DFT results

When Ru2Ni2SnGeSi2 (Pm) is calculated with DFT (PBE), the density is 7.997 g/cm³, the mean nearest-neighbour distance is 2.408 angstrom, the cell length a is 5.619 angstrom, the unit-cell parameter b is 3.196 angstrom, the cell length c is 6.556 angstrom and the ∠(a, c) of the conventional cell is 90.22 deg.
When a sheet of r-BN (R3m) (1 layer) is calculated with DFT-LDA, the cleavage energy Ecl is 0.16 J/m².
When a (010) slab of Mo3Al (Immm) (6.6 Å thick film) is calculated with DFT-LDA, the WF is 5.02 eV.
When a (11-20) slab of AlInCO (P3m1) (8.7 Å thick film) is calculated with DFT (PBEsol), the calculated band gap is 0.15 eV.
When ordered Ba0.5Sr0.5Cl2 (P4/mmm) is calculated with DFT (PBEsol), the εs is 7.8.
When the (11-20) surface of Pb2SeTe (R-3m) (8.9 Å film) is calculated with DFT (PBEsol), the E_vac − E_CBM is 3.88 eV.
When W5Mo (Cmmm) is calculated with SevenNet-0 (machine-learned potential), the average volume per atom is 16.2 Å3/atom.
When fcc In is calculated with BLYP, the electronic DOS in a window of about ±0.2 eV centered on the Fermi energy is 0.527 states/eV per atom and the average band velocity magnitude at EF is 11.89 10⁵ m/s.
When a (111)-oriented slab of Ir2P (thickness ~10 Å, Co replacing the outermost Ir atoms) is calculated with DFT (r2SCAN), the net spin moment is 0.36 μ_B/atom.
When CdCoC2O6 (R-3) is calculated with mBJ, the net spin moment is 0.30 μ_B/atom.
When V_{C}[0] (site 3 of 4) in TiSi3C4 (P3m1) (supercell size: 32 atoms) is calculated with DFT (PBEsol), the calculated largest spacing between adjacent energy levels near the Fermi level is 0.567 eV and the calculated gap between the highest occupied and lowest unoccupied levels is 0.000 eV.
We ran MACE-MPA-0 (machine-learned potential) on Zr2Ga (I4/mcm) and found that its average volume per atom is 20.3 Å3/atom. As measured, it has a volume of 20.39 Å³/atom (diffraction).
When the (010) surface of TaNbCN (Cm) (9.0 Å film) is calculated with DFT (r2SCAN), the electronic DOS in a window of about ±0.2 eV centered on the Fermi energy is 0.529 states/eV per atom.
We ran DFT (r2SCAN) on Zr_{Nb} in Ti2TaNbRu4 (R-3m) (1-in-4 replacement) and found that its cell length a is 4.416 angstrom, its cell length c is 21.65 angstrom, its average distance from the impurity site to the 8 nearest atoms is 2.740 angstrom and its volumetric strain based on volume per atom is 0.609 %.
When V_{N}[0] in Si2N2O (Cmc21) (supercell size: 30 atoms) is calculated with HSE06@PBE, the calculated largest spacing between adjacent energy levels near the Fermi level is 2.256 eV, the calculated gap between the highest occupied and lowest unoccupied levels is 1.709 eV, the total spin moment per cell is 1 Bohr magnetons and the maximum local spin moment is 0.182 Bohr magnetons.
When MgCd2ZnS4 (Pm) is calculated with r2SCAN+D4, the bulk elastic modulus is 65 GPa.
We ran DFT (r2SCAN) on the (001) surface of CrSi (P213) (11.4 Å film) (remark: doubtful) and found that its WF is 4.42 eV. In experiments on CrSi (P213), the work function is 3.47 eV (298 K).
When a (101) slab of PtGe4 (P4/nbm) (7.6 Å thick film) is calculated with DFT (PBEsol), the mean nearest-neighbour distance is 2.516 angstrom, the slab thickness d between the centres of the outermost atoms is 6.274 angstrom and the minimum atomic pair distance r_min is 2.468 angstrom.
When a (10-10) slab of C14 Laves phase BaMg2 (5.7 Å thick film) is calculated with DFT (PBEsol), the γ_surf is 0.52 J/m².
When a (010) slab of TiVO4 (Pc) (13.7 Å thick film) is calculated with DFT (r2SCAN) (remark: doubtful: it includes the strain energy of another functional's geometry), the γ_surf is 0.67 J/m².
We ran DFT (PBE) on Rb_{Sr} in cubic perovskite SrTiO3 (1-in-8 replacement) (remark: doubtful) and found that its substitution energy E_sub is 4.78 eV.
We ran PBE+D3(BJ) on a neutral Si vacancy (next to 2 C) in Si5C4Ge (Cm) (30-atom cell, from the pure elements) (remark: doubtful: it includes the strain energy of another functional's geometry) and found that its ΔEf is 0.95 eV.
We ran PBE0@PBE on ordered Cd0.8Zn0.2Te (Imm2) and found that its calculated band gap is 1.96 eV. Experimentally, Cd0.8Zn0.2Te (alloy, F-43m) has an optical gap of 1.57 eV (300 K, transmission cut-on energy, optical transmission).
We ran DFT (PBE) on a (100) slab of HfNi2GaAs (I4mm) (5.7 Å thick film) and found that its γ_surf is 1.49 J/m².